YVSi (space group P4/nmm) by DFT-r2SCAN → average volume per atom 19 Å3/atom
Nb$_{2}$CH$_{2}$ (space group P$\bar{3}$m1, #164) by DFT-r2SCAN → average volume per atom 9 Å3/atom
10^20.15 cm⁻³ Al-doped 4H-SiC from growth at 2100 °C and anion share 1 by VASP (PBEsol with hybrid band edges) → base-10 logarithm of the hole concentration per cm³ 17.76, common logarithm of the solubility per cubic centimeter 20.24, μ − μ$_{sat}$ -0.0669 eV
HgAs$_{2}$O$_{3}$ (space group P6/mmm, #191) by r²SCAN+rVV10 → average volume per atom 22 Å3/atom
Pt$_{3}$In$_{8}$ (space group Cmmm, #65), (010) surface plane by DFT-PBE → surface energy γ 0.4 J m⁻²
palmierite-type strontium orthovanadate by DFT-r2SCAN → average volume per atom 14 Å3/atom; vs experimental value: volume 14.10 Å³/atom (diffraction)
AgHg (space group P$\bar{3}$m1, #164) by DFT-r2SCAN → heat of formation 0.1 eV atom⁻¹
Ni$_{3}$B$_{12}$S$_{8}$ (space group R$\bar{3}$m, #166), (11$\bar{2}$0) surface plane, NM calculation by DFT-r2SCAN (remark: may be polar) → surface energy γ 0.9 J m⁻²
TlBiF6 (space group R-3) by r²SCAN+rVV10 → heat of formation -2.1 eV atom⁻¹
TlBi2ReO8 (space group C2/m) by G0W0 from r²SCAN → computed E$_{g}$ (G0W0) 3.51 eV
ordered CuAlSe$_{0.5}$S$_{1.5}$ (space group C2, #5) by r²SCAN+rVV10 → calculated density 3.91 g/cc, energy above the convex hull of competing phases 5 meV/atom, cohesive energy (E$_{coh}$) 4.37 eV atom⁻¹
Ba2P2O7 (space group Pnma) by DFT-r2SCAN → magnetic moment per atom 0.0 μB/atom
KYTiO4 (space group Pnma) by DFT-r2SCAN → self-trapping energy of the electron polaron 0.84 eV, depth of the electron polaron state below the conduction band minimum 2.12 eV, E$_{CBM}$ − E$_{level}$ for an electron self-trapped on titanium 2.12 eV
Tm$_{2}$AlSi$_{2}$ (space group Immm, #71) by DFT-r2SCAN → average volume per atom 19 Å3/atom; vs experimental value: volume 19.32 Å³/atom (diffraction)
20-micron film of 2H GaN doped to a level of 4 x 10^15 per cm³ by PBE electron-phonon scattering with PBE bands corrected to HSE06, in an energy-diffusion equation → drift velocity of electrons at breakdown 1.11 10⁷ cm/s
Y$_{2}$O$_{2}$(SO$_{4}$) (yttrium oxysulfate) (space group C2/c, #15) by DFT-r2SCAN → average volume per atom 12 Å3/atom
EuRhIn$_{2}$ (space group Cmcm, #63) by DFT-r2SCAN → calculated density 8.79 g/cc, energy above the convex hull of competing phases -37 meV/atom, cohesive energy (E$_{coh}$) 3.76 eV atom⁻¹, density of states at the Fermi level 0.70 per eV per atom
B-doped Si (1×10¹⁵ cm⁻³) at +0.35% strain by VASP (PBEsol) → dopant binding energy E$_{B}$ 35.6 meV, root-mean-square radius 2.98 nm, temperature of free-carrier freeze-out 68.9 K
LaNi$_{4}$Al (space group Cmmm, #65) by DFT-r2SCAN → average volume per atom 15 Å3/atom
Zn–P pair in Ga$_{30}$In$_{6}$N$_{36}$ by HSE06 momentum matrix elements and transition energies → radiative electron capture coefficient 0.747 10⁻¹³ cm³/s
LuPd$_{2}$Ge$_{2}$ (space group I4/mmm, #139) by r²SCAN+rVV10 → heat of formation -0.8 eV atom⁻¹
AcCuSi (space group P63/mmc) by DFT-r2SCAN → average volume per atom 23 Å3/atom
GaInPSb/InAs heterostructure with a cation-first interface and −0.65% strain in InAs by HSE06 with PBE spin-orbit shift and PBE potential alignment (remark: positive if it keeps its carrier in the second material) → valence band offset -0.328 eV, offset between the conduction band minima 0.318 eV
KPa$_{4}$Sb$_{5}$ (space group R$\bar{3}$m, #166) by DFT-PBE → computed band gap 0.0 eV
H$_{2}$N–Si–CH$_{2}$–Si(NH)–OH surface dimer under +0.5% strain by VASP (PBE, initial state) → core-level shift (CLS) of O 1s 0.08 eV, right-atom Si 2p core level shift 0.36 eV
Tl$_{2}$SrTa$_{2}$O$_{7}$ (space group I4/mmm, #139) by DFT-HSE06 → computed band gap 3.0 eV
Sr$_{3}$ScCrO$_{6}$ (space group R$\bar{3}$c, #167) by DFT-r2SCAN → maximum local moment m$_{max}$ 2.35 μ_B, saturation magnetization 0.00 T, lowest energy among non-FM spin configurations, referenced to FM -10 meV per magnetic atom
C15 NaPt$_{2}$ (space group Fd$\bar{3}$m, #227) by DFT-r2SCAN → computed band gap 0.0 eV
WS$_{2}$:Nb (N_Nb = 10^20.7 cm⁻³, T$_{growth}$ = 400 °C, anion share = 0) by our DFT code (r²SCAN) (remark: in holes, at the solubility limit) → common logarithm of the doping limit per cubic centimetre 18.85
Mg$_{2}$Ir$_{5}$GeB$_{2}$ (space group P4/mbm, #127) by DFT-r2SCAN → average volume per atom 13 Å3/atom
Zr$_{2}$RuPtAs$_{2}$ (space group P2$_{1}$/m, #11) by DFT-PBEsol → average volume per atom 16 Å3/atom
Ba$_{3}$ZrO$_{5}$ (space group P4/mmm, #123) by DFT-PBE → magnetic moment per atom 0.0 μB/atom